Simulation summary

## lithium trivanadate (space group P2₁/m)
rev-vdW-DF2 results
lattice parameter a: 6.678 Å
lattice parameter b: 3.559 Å
c: 11.771 Å
crystallographic angle β: 104.49 degrees

## Hg₃AsS₄Cl (space group P6₃mc)
PBE0 results
lattice parameter a: 7.488 Å
c: 9.747 Å
lab value: a = 7.451, c = 9.003 Å (hexagonal)

## zinc-blende beryllium monosulfide (space group F-43m)
OFR2 results
lattice parameter a: 4.864 Å
lab value: a = 4.87 Å (zinc blende (B3), powder, 300 K, energy-dispersive x-ray diffraction)

## manganese(II) aluminate spinel (space group Fd-3m)
vdW-DF3-opt2 results
lattice parameter a: 8.219 Å
lab value: a = 8.21 Å (cubic normal spinel, 300 K, powder X-ray diffraction)

## monoclinic silver orthovanadate
r2SCANh results
lattice parameter a: 10.199 Å
lattice parameter b: 4.974 Å
c: 10.205 Å
crystallographic angle β: 115.96 degrees
lab value: a = 10.188, b = 4.975, c = 10.201 Å (single crystal, 153 K, single-crystal X-ray diffraction, on the paper's own axes)

## LiSrBO₃ (space group P2₁/c)
r2SCAN meta-GGA results
lattice parameter a: 6.494 Å
lattice parameter b: 6.690 Å
c: 7.705 Å
crystallographic angle β: 122.87 degrees
lab value: a = 6.476, b = 6.684 Å (diffraction, on the paper's own axes)

## α-aluminum oxide hydroxide
vdW-DF-cx results
lattice parameter a: 9.448 Å
lattice parameter b: 2.854 Å
c: 4.388 Å
lab value: a = 9.425 Å (Pbnm b is Pnma a, on the paper's own axes)

## TlHgCl₃ (space group Pnma)
optB88-vdW results
lattice parameter a: 9.080 Å
lattice parameter b: 4.329 Å
c: 14.162 Å
lab value: a = 9.16, b = 4.355, c = 14.04 Å (powder X-ray diffraction, on the paper's own axes)

## CsCl-type NiGa
HSEsol results
lattice parameter a: 2.854 Å
lab value: a = 2.89 Å (CsCl type)

## Bi3(TeO6)(BO3) (space group P63)
AM05 results
lattice parameter a: 8.864 Å
c: 5.816 Å
lab value: a = 8.751, c = 5.898 Å (293 K, diffraction)

## barium zinc oxysulfide (space group Cmcm)
DFT (PBE) results
lattice parameter a: 3.973 Å
c: 6.163 Å
lab value: a = 3.962, b = 12.854, c = 6.117 Å (240 K, diffraction, on the paper's own axes)

## Cs₂Hg₃I₈ (space group Cm)
DFT (PBEsol) results
lattice parameter a: 7.341 Å
lattice parameter b: 21.870 Å
c: 7.699 Å
crystallographic angle β: 109.63 degrees